{"compound": "MgZrN2", "space_group": "I41/amd", "method": "evGW0 from r²SCAN", "minimum vertical QP gap in eigenvalue-only self-consistent GW with fixed W (evGW0) [eV]": 1.73}
{"compound": "Ag2BGaS4", "space_group": "I-4, #82", "method": "evGW0 from r²SCAN", "minimum vertical QP gap in eigenvalue-only self-consistent GW with fixed W (evGW0) [eV]": 3.19}
{"compound": "BeN4Si2Zn", "space_group": "Pc, #7", "method": "evGW0 from r²SCAN", "minimum vertical QP gap in eigenvalue-only self-consistent GW with fixed W (evGW0) [eV]": 6.88}
{"compound": "AsSb2Se2", "space_group": "C2/m, #12", "method": "evGW0 from r²SCAN", "minimum vertical QP gap in eigenvalue-only self-consistent GW with fixed W (evGW0) [eV]": 0.55}
{"compound": "Zn2GaO2N", "space_group": "Cmc21", "method": "evGW0 from r²SCAN", "minimum vertical QP gap in eigenvalue-only self-consistent GW with fixed W (evGW0) [eV]": 3.06}
{"compound": "N4Sr4Zr", "space_group": "P-1, #2", "method": "evGW0 from r²SCAN", "minimum vertical QP gap in eigenvalue-only self-consistent GW with fixed W (evGW0) [eV]": 2.04}
{"compound": "chalcopyrite As2MgSi", "measured": "band gap 1.83 eV", "method": "evGW0 from r²SCAN", "minimum vertical QP gap in eigenvalue-only self-consistent GW with fixed W (evGW0) [eV]": 2.18}
{"compound": "GaInO4Zn", "space_group": "R3m, #160", "measured": "GaInO4Zn (R-3m): band gap 3.27 eV (powder, optical gap)", "method": "evGW0 from r²SCAN", "minimum vertical QP gap in eigenvalue-only self-consistent GW with fixed W (evGW0) [eV]": 3.94}
{"compound": "C3CoN3Sr3", "space_group": "P63/m, #176", "method": "evGW0 from r²SCAN", "minimum vertical QP gap in eigenvalue-only self-consistent GW with fixed W (evGW0) [eV]": 2.59}
{"compound": "α-CN2Sr", "space_group": "Pnma, #62", "method": "evGW0 from r²SCAN", "minimum vertical QP gap in eigenvalue-only self-consistent GW with fixed W (evGW0) [eV]": 6.84}
{"compound": "AlAuS2", "space_group": "I-42d, #122", "method": "evGW0 from r²SCAN", "minimum vertical QP gap in eigenvalue-only self-consistent GW with fixed W (evGW0) [eV]": 2.23}
{"compound": "laffittite (AgAsHgS3)", "measured": "optical gap 1.9 eV (at an unstated temperature)", "method": "evGW0 from r²SCAN", "minimum vertical QP gap in eigenvalue-only self-consistent GW with fixed W (evGW0) [eV]": 2.40}
{"compound": "Ba2In2O5", "space_group": "Ima2", "measured": "optical gap 2.94 eV (at an unstated temperature, by diffuse reflectance spectroscopy, on a polycrystal)", "method": "evGW0 from r²SCAN", "minimum vertical QP gap in eigenvalue-only self-consistent GW with fixed W (evGW0) [eV]": 2.74}
{"compound": "GeSe3Si", "space_group": "P21/c, #14", "method": "evGW0 from r²SCAN", "minimum vertical QP gap in eigenvalue-only self-consistent GW with fixed W (evGW0) [eV]": 2.75}
{"compound": "BaMg2P2", "space_group": "P-3m1, #164", "method": "evGW0 from r²SCAN", "minimum vertical QP gap in eigenvalue-only self-consistent GW with fixed W (evGW0) [eV]": 2.95}
{"compound": "N2O11Zr7", "space_group": "P1, #1", "method": "evGW0 from r²SCAN", "minimum vertical QP gap in eigenvalue-only self-consistent GW with fixed W (evGW0) [eV]": 5.02}
{"compound": "Al4CO4", "space_group": "Cmc21, #36", "method": "evGW0 from r²SCAN", "minimum vertical QP gap in eigenvalue-only self-consistent GW with fixed W (evGW0) [eV]": 6.66}
{"compound": "ordered In0.5Al0.5N", "space_group": "P21, #4", "measured": "In0.5Al0.5N (alloy, wurtzite, P63mc): optical gap 2.56 eV (film, sputtered on sapphire, degenerate n-type 10^20-10^21 cm-3, Burstein-Moss shifted)", "method": "evGW0 from r²SCAN", "minimum vertical QP gap in eigenvalue-only self-consistent GW with fixed W (evGW0) [eV]": 3.17}
{"compound": "Ga4In2O9", "space_group": "C2/m, #12", "method": "evGW0 from r²SCAN", "minimum vertical QP gap in eigenvalue-only self-consistent GW with fixed W (evGW0) [eV]": 4.50}
{"compound": "Ag2GeTe4Tl2", "space_group": "Fmm2, #42", "method": "evGW0 from r²SCAN", "minimum vertical QP gap in eigenvalue-only self-consistent GW with fixed W (evGW0) [eV]": 1.01}
{"compound": "beta-AgO3V", "space_group": "Cm, #8", "method": "evGW0 from r²SCAN", "minimum vertical QP gap in eigenvalue-only self-consistent GW with fixed W (evGW0) [eV]": 3.22}
{"compound": "Ca2Ge7O16", "space_group": "P-4b2", "measured": "optical gap 5.5 eV (powder, diffuse reflectance)", "method": "evGW0 from r²SCAN", "minimum vertical QP gap in eigenvalue-only self-consistent GW with fixed W (evGW0) [eV]": 6.36}
{"compound": "spinel CdSe4Y2", "method": "evGW0 from r²SCAN", "minimum vertical QP gap in eigenvalue-only self-consistent GW with fixed W (evGW0) [eV]": 2.15}
{"compound": "AsInTeZn", "space_group": "R3m, #160", "method": "evGW0 from r²SCAN", "minimum vertical QP gap in eigenvalue-only self-consistent GW with fixed W (evGW0) [eV]": 1.11}